With DFT-r2SCAN, we obtain for rhombohedral BaCu2Al (No. 166) (uniaxial [0001] strain of +1.5%) a frequency of the lowest Γ-point optical mode (negative values denote imaginary frequencies) of 52.47 cm-1.
Calculations on Pb2Hg4STe5 (P3m1) (on the lattice of Cd2Hg4STe5) with PET-OMAD-S (machine-learned potential) yield a frequency of the lowest Γ-point optical mode (negative values denote imaginary frequencies) of -27.00 cm-1.
Calculations on ScZrRu2 (Fm-3m) with SG4 yield a formation enthalpy of -0.6 eV/atom.
Calculations on trigonal HfSnS4 (No. 156) (+0.75% equibiaxial strain in (0001)) with rev-vdW-DF2 yield a volume of 23 Å³ per atom.
Calculations on rhombohedral ZnZrO3 (zinc zirconate) (No. 148) with DFT-PBEsol yield a volume of 12 Å³ per atom.
With DFT (LDA), we obtain for trigonal CaGeSeO6 (No. 149) an arithmetic mean of the Voigt and Reuss shear moduli of 69.43 GPa, an aggregate Young's modulus Y (VRH) of 176.8 GPa, a C11 of 304.7 GPa, a C12 of 122.3 GPa and a C13 of 64.17 GPa.
Calculations on AlVO4 (F-43m) (+1% biaxial strain in the (001) plane) with DFT (LDA) yield an E_strained − E_unstrained of 0.892 meV/atom and a ⟨σ∥⟩ (tension positive) of 0.697 GPa.
Calculations on tetragonal AgCuZnPbSe4 (No. 82) with DFT (LDA) yield a C33 of 78.66 GPa, a C44 of 27.33 GPa, a νH of 0.364, a speed of sound (longitudinal, polycrystalline) of 3.701 km s⁻¹, a transverse sound velocity vt of the polycrystalline aggregate of 1.713 km s⁻¹ and a Debye temperature ΘD from the average sound velocity of 199.0 K.
With r2SCAN+D3(BJ)-ATM, we obtain for tetragonal YTiMoIr2 (No. 119) a formation enthalpy of -0.6 eV/atom.
Calculations on rhombohedral Cd2Zn2S3Te (No. 160) (-3% equibiaxial strain in (0001)) with DFT-r2SCAN (remark: without LO-TO splitting) yield a highest-frequency Γ mode without LO–TO splitting of 339 cm-1.
Calculations on trigonal CaVZnF6 (No. 149) (biaxially strained by +3.6% in the (0001) plane, cell otherwise fixed) with CAM-B3LYP (remark: without LO-TO splitting) yield a highest-frequency Γ mode without LO–TO splitting of 408 cm-1.
With SevenNet-0 (machine-learned potential), we obtain for CoSi2 (I4/mcm) a frequency of the lowest Γ-point optical mode (negative values denote imaginary frequencies) of -94.74 cm-1.
With r2SCAN+SOC, we obtain for VWMoSi6 (Fmm2) a computed energy band gap of 0.0 eV.
Calculations on FeSi-type ruthenium monosilicide (No. 198) (ε = +1% along [110], all other strain components zero) with LDA (VWN) yield a computed lowest direct band-gap energy E_dir of 0.305 eV. Measurements on unstrained RuSi (P213) find a band gap of 0.26 eV (electrical transport).
Calculations on rhombohedral Sn2Pb3Se2Te3 (No. 160) with DFT-r2SCAN yield a volume of 32 Å³ per atom.
With DFT-PBEsol, we obtain for InMnSn (P4/nmm) a formation enthalpy of 0.1 eV/atom.
With DFT-PBEsol, we obtain for tetragonal SrAl (No. 139) (in the unit cell of BaAl) an electronic density of states near the Fermi level (within about 0.2 eV) of 0.684 states/eV per atom.
Calculations on monoclinic Rb4H4TeSSe2 (No. 8) (in the unit cell of Cs4H4TeSSe2) with optB88-vdW (remark: doubtful: it relaxed to a cell whose proportions differ from the given one's by over 8%) yield a computed lowest direct band-gap energy E_dir of 2.194 eV.
With r2SCAN+D3(BJ), we obtain for trigonal TiSSe (No. 156) an electronic density of states near the Fermi level (within about 0.2 eV) of 0.204 states/eV per atom.
With DFT-PBEsol, we obtain for monoclinic MgHg5Se2Te4 (No. 8) (2 GPa) a volume of 31 Å³ per atom.
Calculations on monoclinic MgThIBr5 (No. 8) with r2SCAN+rVV10 yield a hole eff. mass (directional harmonic avg.) of 2.010 m_0.
Calculations on trigonal Cd5SnS4Te2 (No. 156) (in the unit cell of Cd5ZnS4Te2) with DFT-r2SCAN (remark: without LO-TO splitting) yield a highest-frequency Γ mode without LO–TO splitting of 310 cm-1.
Calculations on tetragonal SnCdZn6Se8 (No. 111) with PET-OMat-S (machine-learned potential) yield a formation enthalpy of -0.6 eV/atom.
Calculations on monoclinic Ga3AlSbP3 (No. 6) with DFT-HSE06 yield a formation enthalpy of -0.4 eV/atom.
With BLYP, we obtain for cubic PdPtSi (No. 216) (remark: without LO-TO splitting) a highest-frequency Γ mode without LO–TO splitting of 274 cm-1.
Calculations on orthorhombic Al2In2BiAsSb2 (No. 42) with DFT-HSE06 yield a volume of 31 Å³ per atom.
With GFN1-xTB (tight binding), we obtain for orthorhombic V3C2N (No. 71) (+1.5% equibiaxial strain in (001)) an E_strained − E_unstrained of 5.496 meV/atom and a ⟨σ∥⟩ (tension positive) of 5.369 GPa.
With DFT-r2SCAN, we obtain for rhombohedral In3GaAlP5 (No. 160) a volume of 24 Å³ per atom.
Calculations on MgO (magnesium oxide) (+1.2% equibiaxial strain in (110)) with DFT-PBEsol yield a volume of 10 Å³ per atom. When unstrained MgO (Fm-3m) is measured, the volume is 9.35 Å³/atom (300 K, diffraction).
Calculations on orthorhombic KBaTi2O6 (No. 25) with DFT (LDA) (remark: doubtful) yield a volume of 12 Å³ per atom.
With DFT-HSE06, we obtain for Al5As3Sb2 (R3m) (on the lattice of Ga5As3Sb2) a computed energy band gap of 1.4 eV.
With DFT-HSE06, we obtain for monoclinic HfGe (No. 11) an electronic density of states near the Fermi level (within about 0.4 eV) of 0.282 states/eV per atom and a frequency of the highest optical mode at Γ in the computed cell of 251.2 cm-1.